{"compound": "Rh2S3", "space_group": "P21/m", "method": "r²SCAN", "calculated Eg [eV]": 0.52, "experimental value": "Rh2S3 (orthorhombic, Pbcn): band gap = 0.8 eV (thermal gap)"}
{"compound": "Bi₃CsTeZr₃", "space_group": "R3̄m", "method": "r²SCAN", "calculated Eg [eV]": 0.00}
{"compound": "AlGaO₈V₂", "space_group": "Cm", "method": "HSE06", "calculated Eg [eV]": 3.76}
{"compound": "silver metaphosphate (AgPO₃)", "space_group": "P2₁2₁2₁", "method": "r²SCAN", "calculated Eg [eV]": 2.54}
{"compound": "BaO₆SnZr₂", "space_group": "R3m", "method": "DD-RSH-CAM with spin-orbit coupling", "calculated Eg [eV]": 4.62}
{"compound": "beta-NaFeO2-type magnesium silicon nitride", "method": "HSE06", "calculated Eg [eV]": 5.53, "experimental value": "band gap = 5.6 eV (wurtzite-type superstructure, orthorhombic, powder, X-ray absorption and emission spectroscopy)"}
{"compound": "BaPtCdIn2", "space_group": "I4mm", "method": "r²SCAN", "calculated Eg [eV]": 0.00}
{"compound": "LiSiON", "space_group": "Pca21", "method": "r²SCAN+D4", "calculated Eg [eV]": 6.25}
{"compound": "Li2ZnGeS4", "space_group": "Pmn21", "method": "HSE06", "calculated Eg [eV]": 3.42, "experimental value": "Li2ZnGeS4 (α, orthorhombic): band gap = 4.07 eV"}
{"compound": "cesium hexaiodoplatinate (Cs₂PtI₆)", "space_group": "Fm3̄m", "method": "HSE06", "calculated Eg [eV]": 1.33, "experimental value": "optical gap = 1.3 eV (powder, UV-vis-NIR with integrating sphere)"}
{"compound": "F₆LuNa₃", "space_group": "Cm", "method": "HSE06", "calculated Eg [eV]": 8.58}
{"compound": "ClCsF₃KSn", "space_group": "P2₁/m", "method": "HSE06", "calculated Eg [eV]": 4.67}
{"compound": "Ru₇Sb₃Ti₅", "space_group": "R3m", "method": "r²SCAN", "calculated Eg [eV]": 0.00}
{"compound": "BaH₂Si₄", "space_group": "P3̄m1", "method": "HSE06+D3", "calculated Eg [eV]": 0.63}
{"compound": "CdO₆Sb₂", "space_group": "P3̄1m", "method": "an optimally tuned hybrid with spin-orbit coupling", "calculated Eg [eV]": 4.44, "experimental value": "band gap = 3.48 eV (powder, diffuse reflectance)"}
{"compound": "NiP₄Si₃", "space_group": "P4̄3m", "method": "HSE06", "calculated Eg [eV]": 1.05}
{"compound": "α-germanium monoselenide", "method": "HSE06", "calculated Eg [eV]": 0.71, "experimental value": "band gap = 1.0 eV (single crystal, optical absorption)"}
{"compound": "Li3Cu2In5O10", "space_group": "R3m", "method": "HSE06", "calculated Eg [eV]": 0.63}
{"compound": "(NO2)H4F5", "space_group": "C2", "method": "optB86b-vdW", "calculated Eg [eV]": 3.36}
{"compound": "LaO₆RhSe", "space_group": "P312", "method": "HSE06", "calculated Eg [eV]": 3.54}
{"compound": "BaO₈PtV₂", "space_group": "C2/m", "method": "HSE06", "calculated Eg [eV]": 3.30}
{"compound": "AlIn₄Pt₄", "space_group": "R3̄m", "method": "r²SCAN", "calculated Eg [eV]": 0.00}
{"compound": "LiPt₃Sn₂", "space_group": "P3̄m1", "method": "r²SCAN", "calculated Eg [eV]": 0.00}
{"compound": "zinc-blende cadmium telluride", "method": "HSE06", "calculated Eg [eV]": 1.51, "experimental value": "band gap = 1.56 eV (zincblende, 300 K)"}
{"compound": "barium dititanate (BaTi₂O₅)", "space_group": "C2/m", "method": "HSE06", "calculated Eg [eV]": 3.38, "experimental value": "BaTi2O5 (C2): band gap = 3.4 eV (single crystal, optical absorption edge)"}
{"compound": "Zr8P7", "space_group": "Fm-3m", "method": "r²SCAN", "calculated Eg [eV]": 0.00}
{"compound": "BiO₆Sr₂Ta", "space_group": "P2₁/c", "method": "HSE06", "calculated Eg [eV]": 3.52}
{"compound": "NaTlO", "space_group": "Cm", "method": "G0W0 with spin-orbit coupling", "calculated Eg [eV]": 2.42}
{"compound": "MoSi2-type PdTi₂", "space_group": "I4/mmm", "method": "r²SCAN", "calculated Eg [eV]": 0.00}
{"compound": "Na2LiSbSe3", "space_group": "P213", "method": "HSE06", "calculated Eg [eV]": 2.70}
{"compound": "AsIn₂P", "space_group": "P3m1", "method": "HSE06+D3", "calculated Eg [eV]": 0.97}
{"compound": "SnHPO₃·H₂O", "space_group": "P1", "method": "HSE06", "calculated Eg [eV]": 5.22}